DFT results

At the SevenNet-0 (machine-learned potential) level, Al2CdZnCu4Te8 (Amm2) ((001) biaxial strain, ε = -0.5%) shows a cell volume per atom of 29 A^3/atom.

At the N12 level, Pb6SSe4Te (P3m1) shows a cell volume per atom of 29 A^3/atom.

At the DFT (PBEsol) level, Pb2NiSr (Cmcm) (at p = 4.5 GPa) shows a cell volume per atom of 24 A^3/atom.

According to r2SCAN meta-GGA, CdLi2SiSe4 (I-42m) has a cell volume per atom of 24 A^3/atom.

According to r2SCAN meta-GGA, TiTa2Si3C6 (P3m1) has a cell volume per atom of 12 A^3/atom.

At the MACE-MPA-0 (machine-learned potential) level, CrW3C2N2 (P3m1) shows a cell volume per atom of 10 A^3/atom.

According to SOGGA11-X, Al3Ga2InAs6 (P3m1) has a cell volume per atom of 24 A^3/atom.

At the DFT (PBEsol) level, AuPd4Mn (P-1) shows a cell volume per atom of 15 A^3/atom.

At the PET-OMAD-S (machine-learned potential) level, In4AlN3Sb2 (Cm) shows a cell volume per atom of 20 A^3/atom.

According to DFT (PBEsol), SnCrSrCaO6 (F-43m) has a cell volume per atom of 12 A^3/atom.

At the DFT (PBEsol) level, PdCo5 (P4/mmm) ((110) biaxial strain, ε = -1.5%) shows a cell volume per atom of 11 A^3/atom.

At the rev-vdW-DF2 level, Nb3WS7Te (Pm) (at p = 3 GPa) shows a cell volume per atom of 19 A^3/atom.

At the SevenNet-0 (machine-learned potential) level, AlBiH6 (Fm-3m) shows a cell volume per atom of 13 A^3/atom.

According to DFT (PBEsol), ZrNiGa (P-62m) has a cell volume per atom of 15 A^3/atom.

As measured, unstrained C4H4O2 (P21) has a volume of 10.63 Å³/atom (190 K, diffraction). At the r2SCAN+D3(BJ) level, C4H4O2 (P21) (+2% biaxial strain in the (001) plane) shows a cell volume per atom of 10 A^3/atom.

According to MACE-MPA-0 (machine-learned potential), RuMnLaP2 (F222) has a cell volume per atom of 17 A^3/atom.

At the SevenNet-0 (machine-learned potential) level, MnCo2Tl3 (P4/mmm) shows a cell volume per atom of 18 A^3/atom.

According to DFT (PBEsol), RuCo2IrRh2Al6 (Pmm2) (Pmm2 order with 50% unlike pairs) has a cell volume per atom of 13 A^3/atom.

Measurements on HfO2 (P21/c) find a volume of 11.53 Å³/atom (diffraction). According to PET-MAD-S 1.6 (machine-learned potential), monoclinic HfO2 (P2_1/c) has a cell volume per atom of 12 A^3/atom.

At the r2SCAN meta-GGA level, Cs4RbAgO2Se (P4/mmm) shows a cell volume per atom of 37 A^3/atom.

At the PET-OMat-S (machine-learned potential) level, In2SnGeGa2S6 (Amm2) shows a cell volume per atom of 22 A^3/atom.

At the LAK level, Zn2Hg3S5 (I-4m2) shows a cell volume per atom of 24 A^3/atom.

According to r2SCAN meta-GGA, Ti2HfBa3O9 (Amm2) has a cell volume per atom of 14 A^3/atom.

At the DFT (PBEsol) level, TiFe4Si3 (P4/mmm) shows a cell volume per atom of 11 A^3/atom.

At the DFT (PBEsol) level, Ag2LaO4 (I4_1/a) ((001) biaxial strain, ε = +1.5%) shows a cell volume per atom of 14 A^3/atom.

At the HISS level, orthorhombic Mo2C shows a cell volume per atom of 12 A^3/atom.

According to PET-MAD-S 1.6 (machine-learned potential), V2TiGe2 (P4/mbm) has a cell volume per atom of 15 A^3/atom.

According to r2SCAN meta-GGA, Al5PSb4 (R3m) has a cell volume per atom of 28 A^3/atom.

At the r2SCAN+D3(BJ) level, SbNO2F6 (Cmmm) (at p = 2 GPa) (remark: doubtful: two programs disagree under rev-vdW-DF2) shows a cell volume per atom of 12 A^3/atom.

At the MACE-MPA-0 (machine-learned potential) level, Ga4Au3NiCa2 (P-4m2) ((100) biaxial strain, ε = +1.2%) shows a cell volume per atom of 20 A^3/atom.

According to HSE06 hybrid DFT, Zn3STe2 (P3m1) (-0.5% uniaxial strain along [1-100]) has a cell volume per atom of 26 A^3/atom.

At the r2SCAN meta-GGA level, La2NiSb (Pnma) (-2% uniaxial strain along [001]) shows a cell volume per atom of 28 A^3/atom.